Computed values

1. Ag5Hg2Cl9 (#2): r²SCAN density 5.43 g/cm³, cohesive energy 2.35 eV/atom
2. Ca5Mn2O8 (Immm): r²SCAN+U largest atomic moment 4.33 μB, magnetisation 0.00 T, lead of parallel spins over the best other order -1 meV per magnetic atom
3. ZnSO4 (I-4): GGA-PBE density 2.80 g/cm³, energy above competing phases -62 meV/atom, cohesive energy 4.19 eV/atom [experiment: ZnSO4 (Pnma): cohesive energy = 2389 kJ/mol (standard enthalpy of atomisation at 298 K); ZnSO4 (orthorhombic, Pnma): density = 3.8 g/cm³ (298 K)]
4. 2H-LiTaS2: r²SCAN calculated band gap 0.95 eV
5. U6Ni6Sb5As3 (#146): r²SCAN+rVV10 magnetic moment 0.60 μB/atom
6. AgAsP2S6 (P-31c): HSE calculated band gap 2.00 eV
7. Ca2PH (#166): GGA-PBE volume 22.2 Å³/atom
8. InPaF6 (#67): r²SCAN magnetic moment 0.00 μB/atom
9. LiBaP (P-6m2): HSEsol calculated band gap 1.25 eV
10. CrAsTe (#198): GGA-PBE density 6.52 g/cm³, energy above competing phases 22 meV/atom, cohesive energy 3.31 eV/atom
11. LuBi(BO3)2 (#31): r²SCAN formation energy -2.58 eV/atom
12. BaAlBO4 (#173): r²SCAN density 4.46 g/cm³, energy above competing phases 29 meV/atom, cohesive energy 6.40 eV/atom
13. PdF2 (#71): r²SCAN magnetic moment 0.00 μB/atom
14. Li4PbSb2 (#166): r²SCAN magnetic moment 0.00 μB/atom
15. ZrBeC (P63/mmc): r²SCAN shear modulus 205 GPa, Young's modulus 467 GPa
16. MoSi2-type Ti2Zn (#139): GGA-PBE magnetic moment 0.00 μB/atom
17. SrCaFe2O6 (#8): r²SCAN (remark: the magnetic order is undecided) magnetic moment 0.00 μB/atom
18. infinite-layer SrFeO2 (#123): r²SCAN+U largest atomic moment 3.38 μB, magnetisation 0.00 T, lead of parallel spins over the best other order -130 meV per magnetic atom [experiment: ordered moment = 3.6 μB (for Fe, at 10 K, by neutron diffraction, on a powder)]
19. kesterite Cu2CdGeS4: HSE magnetic moment 0.00 μB/atom
20. Mg3Ti2O7 (#2): HSEsol calculated least direct gap 5.02 eV, density 3.56 g/cm³, energy above competing phases 64 meV/atom
21. Ba2ZrSnO6 (Fm-3m): HSEsol formation energy -2.97 eV/atom
22. Mn2FeNbO6 (#146): r²SCAN+U magnetic moment 0.00 μB/atom
23. MnRe2O8 (#164): r²SCAN density 4.98 g/cm³, energy above competing phases -17 meV/atom, cohesive energy 5.58 eV/atom [experiment: MnRe2O8 (phase not stated): density = 5.12 g/cm³]
24. La2LuTiO6 (#14): r²SCAN largest atomic moment 0.62 μB, magnetisation 0.09 T, lead of parallel spins over the best other order 1 meV per magnetic atom